Calculated properties

In the lab, SrWO4 (I41/a) shows a highest zone-centre phonon of 921 cm⁻¹ (room-temperature Raman scattering). When scheelite SrWO4 in I41/a is calculated with GGA-PBEsol (remark: without LO-TO splitting), the ω_max(Γ) is 915 cm-1.

When ScRu2GeP in I4mm is calculated with HSE (remark: without LO-TO splitting), the ω_max(Γ) is 443 cm-1.

When Bi1 Sb1 Sn1 Zn1 in R3m is calculated with LDA (remark: without LO-TO splitting), the ω_max(Γ) is 190 cm-1.

We ran r²SCAN on Ba2 O7 P2 in C2/m (fixed Sr₂P₂O₇ cell) (remark: without LO-TO splitting) and found that its ω_max(Γ) is 1138 cm-1.

When ordered Sn₀.₅Ge₀.₂₅Si₀.₂₅ in C2 is calculated with GGA-PBEsol (remark: without LO-TO splitting), the ω_max(Γ) is 429 cm-1.

When Al1 Ga2 Hf1 in I4/mmm is calculated with PET-OMat-S (machine-learned potential) (remark: without LO-TO splitting), the ω_max(Γ) is 310 cm-1.

When Ba1 Sb2 Sn1 Zn1 in Cmc2₁ (at p = 1 GPa) is calculated with PET-OMAD-S (machine-learned potential) (remark: without LO-TO splitting), the ω_max(Γ) is 153 cm-1.

We ran HSE on Pb2Cd2S3Se in R-3m (+1.2% shear strain between [1-100] and [0001]) (remark: without LO-TO splitting) and found that its ω_max(Γ) is 251 cm-1.